Formula & Symmetry & lab value & Functional & Average volume per atom [Å³/atom] \\
\hline
B20 MnSi & P2$_{1}$3, cubic & volume 11.82 Å³/atom (diffraction) & LDA & 10.9 \\
khatyrkite (Al$_{2}$Cu) & - & volume 14.96 Å³/atom (diffraction) & PBE+D3 & 14.3 \\
AlSb & F-43m & volume 28.86 Å³/atom (diffraction) & RPBE & 30.9 \\
Na3Li(SO4)2·6H2O & R3c & - & rVV10 & 9.6 \\
pyrophanite (TiMnO$_{3}$) & R$\bar{3}$, rhombohedral & volume 10.89 Å³/atom (diffraction) & B3LYP & 11.1 \\
blue bronze Mo$_{10}$K$_{3}$O$_{30}$ & - & volume 14.08 Å³/atom (diffraction) & vdW-DF2 & 15.1 \\
cubic NaClO$_{3}$ & - & volume 14.24 Å³/atom (diffraction) & r2SCANh & 13.9 \\
half-Heusler CoZrSb & - & - & optB88-vdW & 18.9 \\
monticellite (MgCaSiO$_{4}$) & Pnma, orthorhombic & volume 12.20 Å³/atom (diffraction) & GGA-PBE & 12.5 \\
AuI & P4$_{2}$/ncm, tetragonal & volume 32.48 Å³/atom (diffraction) & r²SCAN & 34.3 \\
beta-LiAl & Fd-3m & - & HSE & 15.9 \\
TlAsS$_{2}$ & P2$_{1}$/c, monoclinic & volume 25.65 Å³/atom (diffraction) & HSEsol & 25.6 \\
CsScSe$_{2}$O$_{6}$ & Pnma, orthorhombic & volume 17.12 Å³/atom (298 K, diffraction) & optB88-vdW & 17.1 \\
Hg$_{2}$SO$_{4}$ & P2/c, monoclinic & volume 16.61 Å³/atom (diffraction) & BEEF-vdW & 19.1 \\
CrYO$_{4}$ & I4$_{1}$/amd, tetragonal & volume 13.17 Å³/atom (diffraction) & r2SCAN+D4 & 13.1 \\
CdBiO$_{2}$Cl & P2$_{1}$/m, monoclinic & volume 18.65 Å³/atom (293 K, diffraction) & revPBE+D3 & 18.9 \\
NdB$_{6}$ & Pm$\bar{3}$m, cubic & volume 10.05 Å³/atom (diffraction) & r2SCAN0 & 10.0 \\
Fe$_{2}$LuO$_{4}$ & R$\bar{3}$m, rhombohedral & volume 12.34 Å³/atom (diffraction) & BLYP & 12.7 \\
BiRbGeS$_{4}$ & P2$_{1}$/c, monoclinic & volume 27.41 Å³/atom (153 K, diffraction) & revTPSS & 27.9 \\
PrH$_{2}$ & Fm$\bar{3}$m, cubic & volume 13.99 Å³/atom (diffraction) & GGA-PBE & 14.3 \\
ilmenite-type TiNiO$_{3}$ & - & volume 10.08 Å³/atom (diffraction) & rVV10 & 10.3 \\
K2AgIn3Se6 & C2/c & volume 29.69 Å³/atom (293 K, diffraction) & LAK & 31.6 \\
wurtzite CdS & - & volume 25.12 Å³/atom (diffraction) & r²SCAN & 25.4 \\
alpha-Cr & - & volume 11.99 Å³/atom (diffraction) & revPBE+D3 & 11.2 \\